DFT results

According to PBE, Li2ScAlO4 [P-3m1] has a formation energy of -2.62 eV per atom.

According to PET-MAD-S 1.6 (machine-learned potential), CdHgMg$_{3}$Se$_{5}$ [Imm2] has a formation energy of -1.08 eV per atom.

According to PBEsol, trigonal tellurium [P3$_{1}$21] has a lattice constant a of 4.319 Å, a lattice constant c of 5.954 Å, a density of 6.608 g/cm³, a mean distance to the nearest neighbour of 2.911 Å, a shortest distance from Te to its first shell of neighbours of 2.911 Å and a longest distance from Te to its first shell of neighbours of 2.911 Å. In experiments on it, a = 4.456, c = 5.928 Å (293 K, selected value from a critical compilation) and the density is 6.25 g/cm³ (metallic, 293 K).

According to MACE-MPA-0 (machine-learned potential), MgCd$_{3}$Zn$_{4}$O$_{8}$ [P3m1] (-2% biaxial strain in the (0001) plane) has a volume of 13.7 Å³ per atom.

According to PBE, Ge2ZrSiO6 [Amm2] has a mean electron effective mass of 0.49 electron masses.

According to PBE+D3, BiSbSeTe2 [Cm] has a volume of 32.3 Å³ per atom.

According to optB88-vdW, Pb$_{3}$ZrTi$_{2}$O$_{9}$ [Pmm2] (+1.5% biaxial strain in the (100) plane) has a computed band gap of 1.97 eV.

At the PBEsol level, rock-salt gallium(III) arsenide [Fm$\bar{3}$m] shows a volume of 19.1 Å³ per atom. In the lab, GaAs (F-43m) shows a volume of 22.59 Å³/atom (diffraction).